Computed values

Formula; Symmetry; Case; Theory; Result; measured
ordered InSe0.5S0.5; P-6m2; -; PBE+D3; atomic volume 28.6 Å3/atom; -
ordered Mg0.75Zn0.25O; P4/mmm; -; revPBE+U; atomic volume 9.7 Å3/atom; -
ZrO2; P42/nmc; +1% uniaxial strain along [001]; CHGNet 0.3.0 (machine-learned potential); "E(ε) − E(0) 0.443 meV per atom; axial stress under uniaxial loading (tensile positive) 1.557 GPa"; -
cubic perovskite ETO; -; biaxially strained by +2.4% in the (110) plane; SevenNet-0 (machine-learned potential); atomic volume 12.6 Å3/atom; unstrained EuTiO3 (Pm-3m): volume 11.91 Å³/atom (diffraction)